Computed values

At the rev-vdW-DF2 level, tetragonal PbTiO3 shows a calculated E_g of 1.75 eV.
According to DFT-r2SCAN, In2CuSn3 [P63/mmc, no. 194] (cell parameters taken from Au2CuSn3) (remark: doubtful) has a near-Fermi-level density of states (DOS, window half-width ≈ 0.4 eV) of 0.401 states/eV per atom.
At the DFT-r2SCAN level, NaBiZr2O6 [R3, no. 146] ((10-10) biaxial strain, ε = +2%) shows a ΔE vs. the undeformed cell of 6.624 meV per atom and a mean in-plane stress σ_∥ (positive = tensile) of 3.766 GPa.
According to HSE06@PBE, B-type La2O3 has a calculated E_g of 5.37 eV. Measurements on La2O3 (P-3m1) find a band gap of 5.4 eV.
At the DFT-PBE level, HfSnO4 [P-4m2, no. 115] (at a pressure of 5 GPa) shows a V/N of 11.4 Å3/atom.
According to PBE0, wurtzite CdS [P63mc] has a calculated E_g of 2.62 eV. Experiment gives it a band gap of 2.4 eV (bulk).
At the DFT-PBEsol level, Ge2CO6 [C2, no. 5] ((001) biaxial strain, ε = +1.6%) shows a longest C bond length in the first coordination shell of 1.399 Å and a perpendicular strain ε_⊥ along the (001) normal of -1.277 %.
At the DFT-r2SCAN level, ScNiP [F-43m, no. 216] shows a m_e* of 1.09 m_e.
At the DFT (LDA) level, TiMoN2 [P-3m1, no. 164] shows a V/N of 9.5 Å3/atom.
According to AM05, TiNbO4 [I-4m2, no. 119] has a total magnetic moment per atom of 0.09 μB/atom.
At the DFT-r2SCAN level, Ti4SiAl3 [Cmmm] shows a formation energy from the elements of -0.49 eV atom⁻¹.
According to DFT-PBE, fcc Au has a bulk modulus B of 130 GPa. In experiments on it, the bulk modulus is 171 GPa (fcc, 298 K, from elastic constants).
According to RPBE, La3BiAl2O9 [P4/mmm, no. 123] (remark: doubtful) has a near-Fermi-level density of states (DOS, window half-width ≈ 0.4 eV) of 0.296 states/eV per atom.
At the PBE0@PBE level, a sheet of ordered WSe1.75S0.25 (remark: doubtful) shows a VBM depth below vacuum of 5.63 eV.
At the PBEsol+D3(BJ) level, ordered AlSe0.5S0.5 [Cm, no. 8] shows a harmonic mean of the directional hole effective masses of 0.433 m_e.
At the HSE03 level, CdGa2SnO6 [P-3m1, no. 164] shows a calculated E_g^dir of 0.300 eV.
At the r²SCAN+D3(BJ) level, GeC [P63/mmc, no. 194] shows a volumetric mass density of 3.949 g/cc, a ⟨d_NN⟩ of 1.853 Å, a length of lattice vector a of 3.210 Å, a lattice constant c of 7.978 Å and an average Ge-site bond length (3 nearest neighbors) of 1.853 Å.
At the DFT-PBEsol level, Na8Ti3SnO12 [C2, no. 5] (at a pressure of 2 GPa) shows a longest Na bond length in the first coordination shell of 2.535 Å and a relative change in volume ΔV/V_0 of -1.986 %.
According to MACE-MPA-0 (machine-learned potential), TaNb5N6 [P3m1] has a minimum optical phonon frequency ω_min at the Γ point (imaginary modes negative) of 42.38 cm-1.
At the PBE+D3(BJ) level, wurtzite CuCl (+1% uniaxial strain parallel to [1-100]) shows a ΔE vs. the undeformed cell of 0.083 meV per atom and a longitudinal stress in uniaxial tension (+) or compression (−) of 0.133 GPa.
At the GLLB-SC level, cristobalite-type BPO4 [I-4] shows a calculated E_g of 11.70 eV.
At the AM05 level, MoTi2C2Si [P-6m2, no. 187] shows a V/N of 11.6 Å3/atom.
At the mBJ level, SnSiO4 [C2] (-2.4% biaxial strain in the (010) plane) shows a harmonic mean of the directional hole effective masses of 3.617 m_e.
According to GW (G0W0 from PBE), zuktamrurite (FeP2) has a calculated E_g of 0.50 eV. In the lab, it shows a band gap of 0.4 eV (C18).
At the PBE+D3(BJ) level, In3NPAs [P3m1, no. 156] (-1.5% uniaxial strain parallel to [0001]) shows a V/N of 23.1 Å3/atom.
According to r²SCAN+D3(BJ), ordered KCl0.5Br0.5 [R-3m, no. 166] ((0001) biaxial strain, ε = +0.5%) (remark: doubtful) has a harmonic mean of the directional hole effective masses of 1.774 m_e.
According to rev-vdW-DF2, FeVN2Cl2 [P-6m2, no. 187] (+1% uniaxial strain parallel to [1-100]) has a V/N of 15.4 Å3/atom.
At the PET-OMAD-S (machine-learned potential) level, HfZrTi2Si8 [Cm] shows a modulus of rigidity (Hill average) of 94.72 GPa, a polycrystalline Young's modulus (Hill) of 229.0 GPa, a ν_H of 0.209, a polycrystalline longitudinal sound velocity of 6.877 km/s, a v_t (polycrystal) of 4.172 km/s and a θ_D from elastic constants of 556.5 K.
At the DFT-r2SCAN level, Li2AgSb [F-43m, no. 216] shows a length of lattice vector a of 6.601 Å, a volumetric mass density of 5.623 g/cc and a ⟨d_NN⟩ of 2.858 Å. Measurements on it find a = 6.583 Å (diffraction).
At the PET-OMAD-S (machine-learned potential) level, zinc blende CdTe ((001) biaxial strain, ε = +1.2%) (remark: without LO-TO splitting) shows an ω_max(Γ) of 143 cm-1. As measured, unstrained CdTe (F-43m) has a highest zone-centre phonon of 141 cm⁻¹ (Raman scattering).
At the MACE-MPA-0+D3(BJ) (machine-learned potential) level, tetragonal perovskite SrHfO3 ((001) biaxial strain, ε = -1.5%) shows a V/N of 13.4 Å3/atom.
According to PBE+D3(BJ), PtS2 [P-3m1, no. 164] (+3% uniaxial strain parallel to [1-100]) has a V/N of 17.4 Å3/atom. Experimentally, unstrained PtS2 (P-3m1) has a volume of 18.26 Å³/atom (diffraction).